First-principles data

DFT (PBEsol) run on Nd2CN2O2(10-11) (P-3m1, #164), 6.2 Å thin film finished: largest atomic spin magnetic moment = 2.837 Bohr magnetons
DSH run on SrCa2Te3 (P-3m1, #164), point defect P_{Te} (next to 6 Ca), P doping level: 16.7% (remark: doubtful: differences from other cells or methods may come from unequal k-meshes, smearings or other settings) finished: largest atomic spin magnetic moment = 0.632 Bohr magnetons
PBEsol+U run on Sc2MnNiO6(0 1 0) (P21/c, #14), 8.0 Å thin film (remark: not the ground state) finished: largest atomic spin magnetic moment = 2.996 Bohr magnetons
optB88-vdW run on AcFePb2O6 (R3, #146) (remark: doubtful: the moment doesn't fit the electron count, so bands are partly filled on this k-mesh) finished: largest atomic spin magnetic moment = 1.634 Bohr magnetons
HSE12 run on KGdTe2 (R-3m), (10-10) surface, 7.7 Å film finished: largest atomic spin magnetic moment = 7.090 Bohr magnetons
SOGGA run on Ga4Al2BP7 (R3m, #160), point defect V_{Ga}^{×} (site 3 of 4), 56-atom simulation cell finished: largest atomic spin magnetic moment = 0.192 Bohr magnetons
PBEsol+U run on ReCr2O6 (P42/mnm) finished: largest atomic spin magnetic moment = 2.924 Bohr magnetons [experiment: ordered moment = 1.63 μB (for Cr, 2 K, neutron powder diffraction)]
HSE06 hybrid DFT run on Cr2InCl6(11-20) (P-31m, #162), 9.3 Å thin film finished: largest atomic spin magnetic moment = 3.413 Bohr magnetons